RbNaHI (space group P4mm) by AM05 -> cell volume per atom 34.7 A^3/atom
MnFeCo2 (space group P4/mmm) by GGA-PBEsol -> cell volume per atom 11.2 A^3/atom
monoclinic HfSe2 (space group P2_1/c, monoclinic) by PET-OMAD-S (machine-learned potential) -> cell volume per atom 22.1 A^3/atom
W2GeSi3 (space group Cmmm) by GGA-PBEsol -> cell volume per atom 13.7 A^3/atom
In2TeSe (space group P4/mmm) by GGA-PBE -> cell volume per atom 28.7 A^3/atom
trigonal S (space group P3_121, trigonal) by PBE+D3(BJ) -> cell volume per atom 23.8 A^3/atom; vs measured: S (Fddd): volume 25.32 Å³/atom (diffraction)
monoclinic GaIn3O6 (space group Cm, monoclinic) by GGA-PBE -> cell volume per atom 13.7 A^3/atom
monoclinic HfTi3N4 (space group C2/m, monoclinic) by r²SCAN -> cell volume per atom 10.1 A^3/atom
rhombohedral Cs2LiInCl6 (space group R-3m, rhombohedral) by r²SCAN -> cell volume per atom 28.2 A^3/atom; vs measured: volume 28.02 Å³/atom (diffraction)
SrNi2As2 (space group I4/mmm) by GGA-PBEsol -> cell volume per atom 17.2 A^3/atom
hexagonal ZnS by PET-OMAD-S+D3(BJ) (machine-learned potential) -> cell volume per atom 18.7 A^3/atom; vs measured: volume 19.81 Å³/atom (diffraction)
ScAlIn2O6 (space group R3) by MACE-MPA-0 (machine-learned potential) -> cell volume per atom 11.7 A^3/atom
rhombohedral InCu3O2 (space group R-3m, rhombohedral) by MACE-MPA-0 (machine-learned potential) -> cell volume per atom 16.0 A^3/atom
Sc3In2N5 (space group Immm) by GGA-PBEsol -> cell volume per atom 11.8 A^3/atom
rhombohedral Ru2NiCu (space group R-3m, rhombohedral) by GGA-PBEsol -> cell volume per atom 12.3 A^3/atom
monoclinic Pt4SiGe3 (space group Pm, monoclinic) by GGA-PBEsol -> cell volume per atom 15.9 A^3/atom